First-principles data

crystal  symmetry  case  functional  remark  result  experimental value
Ba1 Hf4 O12 Pb1 Sr2  I4/mmm  -  DFT-r2SCAN  -  mean atomic volume 14.0 Å³ per atom  -
C1 Ge1 Si6  Pm  +1.6% uniaxial strain along [010]  MACE-MPA-0 (machine-learned potential)  -  mean atomic volume 18.1 Å³ per atom  -
rock-salt LaP  Fm3̄m  -  DFT-PBEsol  -  mean atomic volume 26.7 Å³ per atom  volume 27.34 Å³/atom (diffraction)
ordered MgSe₀.₄Te₀.₆  Cm  -  r2SCAN+D4  doubtful  harmonic average of the effective mass of holes over crystal directions 0.550 m₀  -
L10 CoPd  -  -1% biaxial strain in the (001) plane  DFT-PBEsol  -  mean atomic volume 12.6 Å³ per atom  -
Al2 C1 S1  P3m1  -0.8% biaxial strain in the (11-20) plane  DFT-PBEsol  -  conduction-band effective mass 0.37 m₀  -
ordered Sc₀.₇₅Ga₀.₂₅N  R3̄m  -3.6% biaxial strain in the (0001) plane  DFT-PBE  -  strain energy 45.72 meV atom⁻¹; ⟨σ∥⟩ (tension positive) -19.53 GPa  -
FeB-type HfSi  Pnma  +2% uniaxial strain along [100]  DFT-r2SCAN  -  N(E) within ~0.2 eV of EF 0.216 states/eV per atom; strain energy 3.899 meV atom⁻¹; uniaxial stress σ (positive in tension) 3.765 GPa  -
Mg2Cd3Zn3O8  P3m1  +1.2% uniaxial strain along [0001]  PBE0@PBE  -  calculated lowest direct bandgap 2.379 eV  -
C1 Mo1 N1 Zr1  P3̄m1  -1.5% biaxial strain in the (0001) plane  DFT-PBEsol  -  N(E) within ~0.2 eV of EF 0.565 states/eV per atom; strain energy 6.694 meV atom⁻¹; ⟨σ∥⟩ (tension positive) -6.268 GPa  -
calcite-type AlBO₃  -  +3% biaxial strain in the (0001) plane, other dimensions held  DFT-PBEsol  -  calculated E_gap 5.53 eV  -
Ge1 S2 Se2 Sn1  -  2D sheet, +1% uniaxial strain along a shortest lattice vector  WC  -  conduction band minimum below the vacuum level 5.64 eV  -
TiTa2NbRu4  Cmmm  at 16 GPa  revPBE  -  N(E) within ~0.2 eV of EF 0.851 states/eV per atom  -
C7 Ge1 Si6 Sn2  P3m1  +2.4% biaxial strain in the (0001) plane  DFT-PBE  -  N(E) within ~0.4 eV of EF 0.088 states/eV per atom; ⟨σ∥⟩ (tension positive) 6.960 GPa  -
D022 VPt₃  -  -3% uniaxial strain along [110], other dimensions held  DFT-PBEsol  -  mean nearest-neighbor separation 2.635 Å; minimum first-shell distance around V 2.635 Å; largest V–ligand distance in the first coordination shell 2.722 Å  -
La1 Mg1 O4 Y1  I4mm  -  DFT-r2SCAN  -  mean atomic volume 12.7 Å³ per atom  -